First-principles data

VMnCoCu (space group Pmmm, No. 47) was studied in LDA (remark: doubtful), where its average volume per atom equals 10.8 Å³ per atom.
ordered Zr0.5Ti0.5Co (space group Fm-3m, No. 225) (-0.8% biaxial strain in the (111) plane) was studied in N12, where its density of electronic states g(E) within roughly 0.2 eV on either side of the Fermi level equals 1.268 states/eV per atom, its mean Fermi velocity ⟨vF⟩ equals 2.882 10⁵ m/s, its spin polarization around the Fermi energy equals -4.40 %, its largest single-site spin moment (m_max) equals 0.603 Bohr magnetons, its E_strain equals 0.950 meV per atom and its mean in-plane stress σ∥ (positive = tensile) equals -1.074 GPa.
Hg2Cd4S3Se3 (space group P3m1, No. 156) (on the lattice of Hg2Zn4S3Se3) was studied in TASK, where its hole conductivity effective mass (directional harmonic mean) equals 0.315 mₑ.
Within optB86b-vdW, CsKBi3 (space group Fmmm) is found to have a density of electronic states g(E) within roughly 0.2 eV on either side of the Fermi level of 0.285 states/eV per atom.
Within PBEsol, FeRh3Al2 (space group P4/mmm) (-2.4% biaxial strain in the (001) plane) is found to have an E_strain of 13.91 meV per atom and a mean in-plane stress σ∥ (positive = tensile) of -6.675 GPa.
ordered Mo0.125W0.875 (space group P4/mmm, No. 123) was studied in EAM (force field), where its average volume per atom equals 15.9 Å³ per atom.
Within r²SCAN, Sc2AgMg (space group Cmcm, No. 63) is found to have a formation enthalpy of -0.17 eV per atom.
NbW6 (space group C2/m, No. 12) was studied in GFN1-xTB (tight binding) (remark: without LO-TO splitting), where its highest optical phonon frequency at Γ equals 256 1/cm.
Within MACE-MPA-0+D3(BJ) (machine-learned potential), C4H4Br2HgN2 (space group C2/c, No. 15) (remark: doubtful: it relaxed to a cell whose proportions differ from the given one's by over 8%) is found to have a formation enthalpy of -0.16 eV per atom.
tetragonal YC2 (space group I4/mmm) (-1% uniaxial strain along [110]) was studied in PET-OMat-S (machine-learned potential), where its average volume per atom equals 13.9 Å³ per atom. Experiment gives unstrained YC2 (I4/mmm) a volume of 13.95 Å³/atom (diffraction).
Within SevenNet-0 (machine-learned potential), SrLaBiZrO6 (space group R3) is found to have an average volume per atom of 16.5 Å³ per atom.
Within MACE-MPA-0 (machine-learned potential), BaAl2HfO6 (space group P4/mmm, No. 123) is found to have a Hill-averaged shear modulus GH of 89.82 GPa, an E_VRH of 231.0 GPa, an elastic stiffness c11 of 274.1 GPa, an elastic stiffness c12 of 174.1 GPa, an elastic stiffness c13 of 106.6 GPa and an elastic stiffness c33 of 298.3 GPa.
Within TASK, Mo3Se3S2Te (space group Cm, No. 8) is found to have a hole conductivity effective mass (directional harmonic mean) of 0.856 mₑ.
9R-BaGeO3 was studied in HSE06, where its crystallographic density Dx equals 6.591 g/cm^3, its average nearest-neighbor distance equals 2.090 Å, its lattice constant a equals 5.671 Å, its cell length c equals 21.00 Å and its ⟨dNN⟩ (Ge site, 6-fold coordination) equals 1.913 Å. Experimentally, BaGeO3 (hexagonal) has a density of 4.73 g/cm³.
Mn4NiIn5 (space group P4/mmm, No. 123) was studied in PET-OMat-S (machine-learned potential), where its formation enthalpy equals 0.13 eV per atom.
Within OFR2, Sr3Cu2Zn2As4 (space group P-3m1, No. 164) (+2.4% biaxial strain in the (0001) plane) is found to have a density of electronic states g(E) within roughly 0.4 eV on either side of the Fermi level of 0.038 states/eV per atom.
ordered Cd0.75Zn0.25Se0.5Te0.5 (space group R3m, No. 160) was studied in MN12-SX, where its calculated band-gap energy equals 1.08 eV.
Co4Al3Si (space group P4/mmm, No. 123) was studied in optPBE-vdW, where its formation enthalpy equals -0.56 eV per atom.
Cs2Rb2HgSb2 (space group R-3m, No. 166) was studied in HSE06, where its calculated band-gap energy equals 1.25 eV.
Ca5Pb4Al (space group P4/mmm, No. 123) was studied in M06-SX, where its density of electronic states g(E) within roughly 0.2 eV on either side of the Fermi level equals 0.264 states/eV per atom.
Within PET-OMAD-S (machine-learned potential), In2Se3S2 (space group Cm, No. 8) (remark: without LO-TO splitting) is found to have a highest optical phonon frequency at Γ of 311 1/cm.
Within r²SCAN, LuZnPO (space group R-3m, No. 166) is found to have a hole conductivity effective mass (directional harmonic mean) of 0.362 mₑ.
C22F14 (space group C2/m, No. 12) (at 2 GPa) was studied in PET-OMAD-S+D3(BJ) (machine-learned potential), where its average volume per atom equals 11.1 Å³ per atom. Experiment gives C22F14 (C2/m) at ambient pressure a volume of 12.50 Å³/atom (diffraction).
Within r²SCANh, KYNiCl6 (space group P312, No. 149) is found to have a net magnetic moment μ of 0.22 μB per atom.